| Formula | Symmetry | System | Functional | Remark | Result | experimental value |
|---|---|---|---|---|---|---|
| Nb | Im-3m | - | DFT (PBE) | - | DOS near E$_{F}$ (about ±0.2 eV) 1.536 states/eV per atom; average Fermi velocity 5.531 10⁵ m/s | - |
| In$_{5}$P$_{2}$As$_{2}$Sb | Imm2 | +3% (001) biaxial strain | DFT (PBE) | - | volume 30 Å3/atom | - |
| AlBNP | R3m | - | PET-OMAD-S (machine-learned potential) | without LO-TO splitting | highest optical phonon frequency at Γ 835 cm⁻¹ | - |
| ordered WS$_{1.5}$Se$_{0.5}$ | P-3m1 | - | DFT-LDA | doubtful: it includes the strain energy of another functional's geometry | energy per atom referenced to the P3m1 atomic arrangement 1.075 meV/atom | - |
| MoWTe3S | - | sheet | rev-vdW-DF2 | - | electron affinity 3.9 eV | - |
| TiTaC$_{2}$ | Imma | - | PET-OMat-S (machine-learned potential) | - | E$_{f}$ -0.8 eV atom⁻¹ | - |
| PbHgS$_{2}$ | R3m | - | revPBE+D3(BJ) | doubtful: it includes the strain energy of another functional's geometry | E$_{f}$ -0.4 eV atom⁻¹ | - |
| fluorite MgF2 | Fm-3m | - | DFT (PBE) | - | static dielectric constant κ 11 | MgF2 (phase not stated): static permittivity 5.5 (radar frequency) |
| KLi$_{3}$H$_{8}$N$_{4}$ | I-4 | - | DFT (PBEsol) | - | crystal density 1.243 g cm⁻³; average nearest-neighbor distance ⟨d$_{NN}$⟩ 1.336 Å; cell length a 5.008 Å; unit cell dimension c 13.21 Å; average distance from the K site to its 14 nearest neighbors 2.954 Å | - |
| Lu$_{2}$F$_{3}$Cl$_{3}$ | P-6m2 | - | PET-MAD-S 1.6 (machine-learned potential) | - | volume 16 Å3/atom | - |
| ordered W$_{0.5}$Mo$_{0.5}$S$_{2}$ | - | two-dimensional structure | SCAN | - | electron affinity 4.3 eV | - |
| TiWO5 | Pmn21 | +1.5% biaxial strain in the (100) plane | DFT (PBE) | - | cell length a 3.782 Å; cell length b 3.977 Å; unit cell dimension c 12.88 Å; crystal density 5.342 g cm⁻³; average nearest-neighbor distance ⟨d$_{NN}$⟩ 1.813 Å; d$_{min}$(W–first shell) 1.769 Å | - |
| CsGaRe$_{2}$O$_{6}$ | P4/mmm | +3.38% shear deformation between [100] and [001] | DFT (PBEsol) | - | average nearest-neighbor distance ⟨d$_{NN}$⟩ 1.985 Å; d$_{min}$(O–first shell) 1.869 Å; maximum distance from O to its first-shell neighbors 2.104 Å | - |
| Mg2AsI | R3m | at 2 GPa | DFT-LDA | - | volume 28 Å3/atom | - |
| MnSe | P63/mmc | - | LDA (VWN) | - | largest atomic spin magnetic moment 3.672 μB | - |
| PtS$_{2}$ (platinum disulphide) | P-3m1 | - | optB88-vdW | - | volume 19 Å3/atom | volume 18.26 Å³/atom (diffraction) |